Computed values

I (P3121) / PBE / average volume per atom: 48.0 Å^3/atom; vs observed: I (Cmce): volume = 42.63 Å³/atom (diffraction)
RuNbO4 (I41md) / r2SCAN / average volume per atom: 11.2 Å^3/atom
BiCuW2O8 (P-1) / HSE06 / average volume per atom: 13.5 Å^3/atom; vs observed: BiCuW2O8 (P1): volume = 13.12 Å³/atom (diffraction)
CaPt(CN)2 (Immm) / r2SCAN / average volume per atom: 17.0 Å^3/atom
CeTi2O6 (C2/c) / r2SCAN / average volume per atom: 11.8 Å^3/atom; vs observed: volume = 12.28 Å³/atom (diffraction)
LiFeN (Pnma) / r2SCAN+rVV10 / average volume per atom: 11.1 Å^3/atom
HfIr2B2 (Fddd) / r2SCAN / average volume per atom: 13.6 Å^3/atom
BiCu2O4 (I41/a) / PBE / average volume per atom: 12.0 Å^3/atom
Ba(OH)Cl·2H2O (P4/nmm) / PBE / average volume per atom: 13.2 Å^3/atom
Zr2V3Fe (R-3m) / PBE / average volume per atom: 15.9 Å^3/atom
NaAuHfTe3 (P21/m) / r2SCAN / average volume per atom: 28.1 Å^3/atom
NaMnCrF6 (P42nm) / PBE / average volume per atom: 13.1 Å^3/atom; vs observed: NaMnCrF6 (P321): volume = 12.98 Å³/atom (diffraction)
Mg3TeS2 (P42/mnm) / r2SCAN / average volume per atom: 27.1 Å^3/atom
MoNi3 (Pmmn) / r2SCAN / average volume per atom: 11.5 Å^3/atom; vs observed: volume = 11.90 Å³/atom (diffraction)
YbSnO3 (R-3) / r2SCAN / average volume per atom: 13.7 Å^3/atom
BOF (Pmn21) / HSE06+D3 / average volume per atom: 9.1 Å^3/atom